| crystal | symmetry | case | theory | remark | result | lab value |
|---|---|---|---|---|---|---|
| tetragonal Ag4Lu3LaO4 | No. 107 | - | r2SCAN | - | density ρ 8.743 g/cm³; mean nearest-neighbour distance 2.407 Å; unit-cell parameter a 5.443 Å; unit-cell parameter c 14.87 Å; mean La–neighbor distance (4 nearest neighbors) 2.374 Å; mean Lu–neighbor distance (4 nearest neighbors) 2.175 Å | - |
| triclinic Al4S2Te3Se | No. 1 | - | r2SCAN | doubtful | orientationally averaged effective hole mass (harmonic average) 0.681 m_e | - |
| 3R-TaS2 | - | -1% biaxial strain in the (0001) plane | HSE06+D3(BJ) | without LO-TO splitting | highest-frequency Γ mode without LO–TO splitting 425 cm^-1 | unstrained TaS2 (2H, P63/mmc): highest zone-centre phonon = 400 cm⁻¹ (Raman spectroscopy) |
| rhombohedral PbGe4S2Se3 | No. 160 | - | PET-OMAD-S (machine-learned potential) | - | lowest ω_opt(Γ) (< 0 if imaginary) 30.21 cm^-1 | - |
| tetragonal NbTiHfGe | No. 99 | - | MACE-MPA-0 (machine-learned potential) | - | V/N 17.8 Å³ per atom | - |
| gamma-TiCu | P4/nmm | -3% biaxial strain in the (110) plane | SevenNet-l3i5 (machine-learned potential) | - | lowest ω_opt(Γ) (< 0 if imaginary) 139.7 cm^-1 | - |
| Ga2B2As3Sb | Cm | - | HSE06 | - | formation energy -0.02 eV/atom | - |
| tetragonal Pb2In2KCs | No. 99 | +2.25% shear strain between [100] and [001] | SOGGA | - | elastic strain energy 0.322 meV/atom; shear stress component 0.123 GPa | - |
| Cs3RbAu2P2 | Pm | +3% biaxial strain in the (001) plane, other dimensions held | PBEsol | - | elastic strain energy 6.595 meV/atom; mean in-plane stress (negative in compression) 0.989 GPa | - |
| 4H-Ag | P63/mmc | -2% biaxial strain in the (0001) plane | MN12-SX | - | calculated band gap 0.00 eV | unstrained Ag (Fm-3m): band gap = 0 eV (a metal, no gap) |
| Li2InGaSe4 | I-42m | - | SevenNet-l3i5 (machine-learned potential) | without LO-TO splitting | highest-frequency Γ mode without LO–TO splitting 328 cm^-1 | - |
| monoclinic Al2B2N2SbAs | No. 8 | - | optB88-vdW | doubtful: it includes the strain energy of another functional's geometry | formation energy -0.45 eV/atom | - |
| rhombohedral HfPbSc2O6 | No. 146 | - | HSE06 | - | bulk modulus B_0 154 GPa | - |
| cubic Ba4PoTe3 | No. 221 | - | HSE12 | - | calculated E_g^dir 2.481 eV | - |
| Ga3Al2AsSb4 | R3m | -2.4% uniaxial strain along [0001] | MS1 | - | DOS near E_F (about ±0.2 eV) 0.038 states/eV per atom | - |
| Sb2S2Te | C2/m | - | HSE06+D3(BJ) | doubtful: it includes the strain energy of another functional's geometry | formation energy -0.15 eV/atom | - |
| orthorhombic Sn2V2ZrHf | No. 63 | - | r²SCAN+D3(BJ)-ATM+SOC | - | DOS near E_F (about ±0.4 eV) 0.621 states/eV per atom | - |
| tetragonal AlAgSiSe4 | No. 82 | - | r2SCAN | - | CBM effective mass 0.23 m_e | - |
| orthorhombic CSe2 | No. 64 | at 4.5 GPa | PBEsol+D3(BJ) | - | V/N 20.1 Å³ per atom | - |
| hexagonal VScB4 | No. 191 | - | PBEsol | - | V/N 8.6 Å³ per atom | - |
| orthorhombic AlCaSi | No. 63 | - | HSE06 | - | calculated band gap 0.00 eV | AlCaSi (P-6m2): band gap = 0 eV (a metal, no gap) |
| orthorhombic Cu2GeSe2Te | No. 44 | - | PBEsol | - | bulk modulus B_0 67 GPa | - |
| rhombohedral Ga2In2S3Se | No. 160 | +1% biaxial strain in the (0001) plane | r²SCAN0 | - | calculated band gap 2.37 eV | - |
| PdP2 | C2/c | - | PET-OMAD-S (machine-learned potential) | - | shear modulus (VRH average) 56.66 GPa; E_Hill 146.7 GPa; ν (Hill average) 0.295; polycrystalline longitudinal elastic wave velocity v_l 5.858 km/s; shear sound speed (polycrystalline) 3.161 km/s; θ_D from elastic constants 413.2 K | - |
| Au2InSn3 | P-4m2 | - | PBEsol | - | DOS near E_F (about ±0.2 eV) 0.373 states/eV per atom; intraband plasma frequency ω_p (isotropic average) 5.991 eV; free-carrier plasma energy in the ab plane 5.824 eV; free-carrier plasma energy in the c direction 6.312 eV; ρ × λ (directional average) 13.45 10⁻¹⁶ Ω m²; (ρλ)_ab 13.87 10⁻¹⁶ Ω m² | - |
| tetragonal Rb2TeCl2Br4 | No. 87 | - | PBEsol | without LO-TO splitting | highest-frequency Γ mode without LO–TO splitting 255 cm^-1 | - |
| tetragonal Al2RhTi | No. 139 | at 4.5 GPa | PBEsol | - | magnetic moment per atom 0.32 Bohr magnetons per atom | - |
| Se2S | C2 | - | MACE-MPA-0+D3(BJ) (machine-learned potential) | - | V/N 27.8 Å³ per atom | - |
| tetragonal GeHf2SiSb2 | No. 115 | - | PET-OMat-S (machine-learned potential) | - | bulk modulus B_0 102 GPa | - |
| Zr4Zn3In | P4/mmm | on the lattice of Zr4Au3In | r2SCAN | - | resistivity ρ at 300 K 41.1 μΩ cm | - |
| Hf2VS3Te3 | P3m1 | on the lattice of Hf2NbS3Te3 | r²SCAN+rVV10 | - | lowest ω_opt(Γ) (< 0 if imaginary) -56.16 cm^-1 | - |
| rhombohedral Al2GaB2P5 | No. 160 | - | mTASK | - | orientationally averaged effective hole mass (harmonic average) 0.366 m_e | - |